Compound  Space group  Case  Functional  Remark  Result  observed
AgAu3O2  R-3m  -1.5% biaxial strain in the (0001) plane  revPBE  -  volume 18.7 Å³/atom  -
MgZnO2  R-3m  -2.4% biaxial strain in the (0001) plane  LDA  -  energy relative to the unstrained cell 13.32 meV/atom; mean in-plane stress, positive in tension -9.792 GPa  -
Be3B2O6  P42/mnm  -1% uniaxial strain along [100]  PBEsol  -  energy relative to the unstrained cell 0.462 meV/atom; uniaxial stress, positive in tension -1.907 GPa  -
ordered PbS₀.₅Se₀.₅  -  isolated sheet  PBE  doubtful  electron affinity 2.97 eV  -
ordered ZrI₁.₅Br₁.₅  Pm  -  HSE06  -  theoretical band gap 0.00 eV  -
Fe₂GaP  P2₁  +1.5% (001) biaxial strain  PBEsol  -  density of states within about 0.2 eV of the Fermi level 0.790 states/eV per atom; spin polarisation near the Fermi level -64.56 %; largest spin moment on one atom 1.095 μB; energy relative to the unstrained cell 3.735 meV/atom; mean in-plane stress, positive in tension 3.782 GPa  -
CaAg  Cmcm  -  PBE  -  volume 27.4 Å³/atom  volume 27.22 Å³/atom (diffraction)
MoSe2  -  sheet, +1.2% uniaxial strain in its plane, at right angles to a shortest lattice vector  LDA  without LO-TO splitting  highest zone-center phonon frequency 358 cm-1  -
Y₃LuO₆  R3  +3.6% (0001) biaxial strain  PBE  -  volume 15.0 Å³/atom  -
Pt5Te4  P21/c  on the lattice of Pt5Se4  TPSS  -  density of states within about 0.4 eV of the Fermi level 0.307 states/eV per atom  -
zinc-blende SiGe  F-43m  -  GFN1-xTB (tight binding)  -  longitudinal speed of sound in a polycrystal 5.965 km/s; transverse speed of sound in a polycrystal 3.292 km/s; elastic Debye temperature 383.2 K  -
Y₃Mn₁₃B₂  C222  -  PBE  -  lattice constant a 5.075 Å; lattice constant b 8.964 Å; lattice constant c 10.86 Å  -
TaHfSi₂  Pmmn  -  PET-OMAD-S (machine-learned potential)  -  formation energy -0.43 eV/atom  -
SrHgPI  Pmm2  -  r2SCAN+D3(BJ)-ATM  -  elastic Debye temperature 173.4 K  -
Ti₆VC₂N₅  R3m  -  PBE  doubtful: it includes the strain energy of another functional's geometry  formation energy -1.44 eV/atom  -
Pd5NiGe3  Amm2  -  PBEsol  -  formation energy -0.54 eV/atom  -
HfPtGe₂  Pmn2₁  -  r2SCAN  -  density of states within about 0.2 eV of the Fermi level 0.348 states/eV per atom  -
GeTiO₄  P312  +1% (0001) biaxial strain  r2SCAN  doubtful  hole mass (harmonic mean over directions) 2.512 m_e  -
PtZrTiS₆  -  isolated sheet, in the HfZrTiS₆ lattice  LDA  -  theoretical band gap 0.92 eV  -
Ca₂BiVO₆  I4/m  -  LDA  -  volume 12.6 Å³/atom  -
ordered NiGe₀.₂₅Si₀.₇₅  R3  +1% (0001) biaxial strain  PW91  -  density of states within about 0.2 eV of the Fermi level 0.361 states/eV per atom  -
D022 niobium trialuminide  -  +2.4% [001] uniaxial strain  PW91  -  density of states within about 0.2 eV of the Fermi level 0.144 states/eV per atom; energy relative to the unstrained cell 7.083 meV/atom; uniaxial stress, positive in tension 5.792 GPa  -
Ga4Te2SeS  P3m1  -1.2% biaxial strain in the (0001) plane  GW (G0W0@PBE)  -  theoretical smallest direct gap 0.909 eV  -
CsCl-type PdCu  -  at 12 gigapascals  PBEsol  -  volume 12.3 Å³/atom  PdCu (Pm-3m) at ambient pressure: volume 13.34 Å³/atom (diffraction)
bismuth nickelate  R3c  FM  r2SCAN  doubtful: it includes the strain energy of another functional's geometry  formation energy -1.13 eV/atom  -
Ca₈MnGe₂O₁₄  Imm2  -  PBE+U  -  net magnetic moment 0.12 μB/atom  -
ordered Ge₀.₃₁₂₅Si₀.₆₈₇₅  Pm  -1% (001) biaxial strain  GFN1-xTB (tight binding)  -  theoretical smallest direct gap 0.326 eV  -
IrCuAl₂  P4mm  -  PET-OMat-S (machine-learned potential)  without LO-TO splitting  highest zone-center phonon frequency 361 cm-1  -
B₅AlSb₆  P3m1  -  optB88-vdW  -  volume 20.7 Å³/atom  -
PtCu₂Al  R3m  -  r2SCAN  -  formation energy -0.45 eV/atom  -
CuPt-ordered Ga2PAs  R3m  -  PBE  -  theoretical band gap 0.73 eV  GaP0.5As0.5 (alloy, F-43m): band gap 2.05 eV
NbSnS₄  -  isolated sheet  PBEsol+SOC  -  work function 5.68 eV  -